Calculated properties

Crystal & Symmetry & experiment & Method & Formation energy from the elements [eV atom⁻¹] \\
\hline
barium aluminum silicide BaAl$_{2}$Si$_{2}$ & P4/nmm, no. 129 & - & r2SCAN & -0.3 \\
Ba2AgRuO5 & P4/mmm & - & r2SCAN & -1.9 \\
lithium europium aluminum fluoride LiEuAlF$_{6}$ & P2$_{1}$/c, no. 14 & - & r2SCAN & -3.8 \\
CsPo & P$\bar{6}$2m, no. 189 & - & r²SCAN+rVV10 & -0.9 \\
gadolinium osmium oxide Gd$_{2}$OsO$_{7}$ & Cc, no. 9 & - & r2SCAN & -2.3 \\
rock salt dysprosium monoselenide & - & - & PBE & -1.7 \\
cesium cobalt fluoride CsCoF$_{3}$ & P6$_{3}$/mmc, no. 194 & - & r²SCAN+U & -2.6 \\
PbBiTe$_{2}$Br & P6$_{3}$mc, no. 186 & - & r²SCAN+rVV10 & -0.5 \\
double perovskite Tl$_{2}$NiMnO$_{6}$ & - & - & r²SCAN+U & -1.2 \\
cobalt manganese oxide Co$_{3}$Mn$_{7}$O$_{16}$ & Pm, no. 6 & - & r²SCAN+U & -1.8 \\
europium(II) sulfate (EuSO$_{4}$) & P$\bar{3}$m1, no. 164 & - & r2SCAN & -2.2 \\
intermetallic Pd$_{3}$In$_{7}$ & Im$\bar{3}$m, no. 229 & formation enthalpy -430 kJ/mol (300 K, high-temperature direct drop calorimetry) & PBE & -0.4 \\
cesium lutetium cadmium telluride CsLuCd$_{3}$Te$_{5}$ & R3m, no. 160 & - & r2SCAN & -1.0 \\
Pb$_{3}$Te$_{2}$Se & Imm2, no. 44 & - & r2SCAN & -0.5 \\
lithium silver copper fluoride Li$_{2}$AgCuF$_{6}$ & R$\bar{3}$, no. 148 & - & r2SCAN & -2.2 \\
HfTiB4 & P6/mmm & - & r2SCAN & -1.1 \\